First-principles data

When O6PbSrTiZr [Pmm2] (+1.5% uniaxial deformation along [001]) is calculated with PET-MAD-S 1.6 (machine-learned potential), the volume is 14 Å³/atom.
We ran PET-MAD-S 1.6 (machine-learned potential) on TaSi3C4 [P3m1] (-0.8% uniaxial strain along [0001]) and found that its volume is 11 Å³/atom.
We ran SCC-DFTB (tight binding) on fcc metallic silver and found that its volume is 19 Å³/atom. When it is measured, the volume is 17.06 Å³/atom (diffraction).
We ran r2SCAN+D3(BJ) on Bi4S3Te3 [C2/m] (3 GPa) and found that its volume is 29 Å³/atom.
We ran MACE-MPA-0+D3(BJ) (machine-learned potential) on Al2InO6Sc [R3] and found that its volume is 10 Å³/atom.
We ran DFT (PBE) on Fe6In2Tb3 [Im-3m] and found that its volume is 18 Å³/atom.
We ran DFT (PBEsol) on CoMo2S4 [C2/m] (+0.5% equibiaxial strain in (001)) and found that its volume is 15 Å³/atom. In experiments on unstrained CoMo2S4 (C2/m), the volume is 15.82 Å³/atom (diffraction).
When zinc-blende ZnTe is calculated with DFT (r2SCAN), the volume is 29 Å³/atom. In experiments on it, the volume is 28.22 Å³/atom (diffraction).
We ran PET-OMat-S (machine-learned potential) on B2 cobalt monosilicide and found that its volume is 11 Å³/atom.
We ran GFN1-xTB (tight binding) on AlGaIn4N6 [P3m1] and found that its volume is 16 Å³/atom.
When O7Sr3Zr2 [I4/mmm] is calculated with DFT (PBE), the volume is 15 Å³/atom.
When alpha-trimagnesium diantimonide (+1% equibiaxial strain in (11-20)) is calculated with MS2, the volume is 26 Å³/atom. In experiments on unstrained Mg3Sb2 (P-3m1), the volume is 26.18 Å³/atom (diffraction).
We ran MACE-MPA-0 (machine-learned potential) on NiV3Zr2 [R-3m] and found that its volume is 16 Å³/atom.
When AgF5Li4 [R-3m] is calculated with DFT (PBE), the volume is 10 Å³/atom.
When SSe2Sn3 [Cmmm] is calculated with DFT (LDA), the volume is 25 Å³/atom.
When Ge2IrNi3Si2 [Pm] is calculated with PET-OMat-S (machine-learned potential), the volume is 14 Å³/atom.
We ran DFT (PBE) on MgTi11Si8 [P4/m] (+1.6% biaxial strain in the (001) plane) and found that its volume is 16 Å³/atom.
We ran DFT (PBE) on zinc-blende indium monoantimonide and found that its volume is 36 Å³/atom. Experiment gives it a volume of 34.12 Å³/atom (diffraction).
When BaTe3Zr [P6_3/mmc] is calculated with DFT (PBE), the volume is 35 Å³/atom.
We ran PET-MAD-S 1.6 (machine-learned potential) on In5Pb3 [C222] and found that its volume is 28 Å³/atom.
When CrMoN2 [P-3m1] is calculated with revPBE, the volume is 9 Å³/atom.
When B2 BePd is calculated with DFT (PBE), the volume is 11 Å³/atom. Experiment gives it a volume of 11.13 Å³/atom (diffraction).
We ran DFT (r2SCAN) on InN8Sc5Y2 [P4/mmm] and found that its volume is 12 Å³/atom.
We ran SevenNet-0 (machine-learned potential) on La2O6ScTi [P4/mmm] (3 GPa) and found that its volume is 13 Å³/atom.
When NiPtW2 [Pmm2] is calculated with DFT (r2SCAN), the volume is 14 Å³/atom.
We ran MACE-MPA-0+D3(BJ) (machine-learned potential) on GeSe10Sn4 [P-3m1] (+2.4% uniaxial deformation along [1-100]) and found that its volume is 25 Å³/atom.
We ran MACE-MPA-0 (machine-learned potential) on O6RuSr2Zr [I4/m] (-4.5% equibiaxial strain in (001)) and found that its volume is 13 Å³/atom.
We ran PET-OMAD-S (machine-learned potential) on Cu7In3 [C2] (+2% uniaxial strain along [010]) and found that its volume is 14 Å³/atom. Measurements on unstrained Cu7In3 (P-1) find a volume of 14.67 Å³/atom (diffraction).
When Ge2Sn3Si3 [R3m] (at 1 GPa) is calculated with DFT (PBEsol), the volume is 26 Å³/atom.
When wurtzite CdTe [P63mc] (started as Cmc21) is calculated with PBEsol+D3(BJ), the volume is 33 Å³/atom. Experiment gives CdTe (F-43m) a volume of 34.01 Å³/atom (diffraction).
We ran PET-MAD-S 1.6 (machine-learned potential) on Cs2NaBiI6 [Fm-3m] (+1.5% biaxial strain in the (111) plane) and found that its volume is 48 Å³/atom.
When Ti4Co5Pt [P4/mmm] is calculated with DFT (PBE), the volume is 13 Å³/atom.